{"compound": "intermetallic CaMgCo4", "space_group": "F-43m", "system": "+0.75% uniaxial strain along [001]", "method": "DFT (PBEsol)", "volume [Å³/atom]": 13.9}
{"compound": "C12H12S4", "space_group": "P21/c", "measured": "volume 10.66 Å³/atom (296 K, diffraction)", "method": "HSE06+D3(BJ)", "remark": "doubtful: the cell isn't fully relaxed", "volume [Å³/atom]": 10.1}
{"compound": "UFeSn", "space_group": "P-62m", "method": "r2SCAN meta-GGA", "remark": "doubtful", "volume [Å³/atom]": 20.1}
{"compound": "lead tin telluride (PbSn2Te3)", "space_group": "Immm", "method": "DFT-LDA", "volume [Å³/atom]": 31.1}
{"compound": "In2GaBN4", "space_group": "I-42m", "method": "MS1", "volume [Å³/atom]": 11.7}
{"compound": "intermetallic Ca3MgZn3", "space_group": "Imm2", "method": "PET-OMAD-S (machine-learned potential)", "volume [Å³/atom]": 25.0}
{"compound": "lanthanum gallium telluride (La2GaTe)", "space_group": "R-3m", "method": "r2SCAN meta-GGA", "volume [Å³/atom]": 33.0}
{"compound": "chromium tantalum niobium germanide (CrTa4NbGe6)", "space_group": "P2/m", "method": "HSE06 hybrid DFT", "volume [Å³/atom]": 17.7}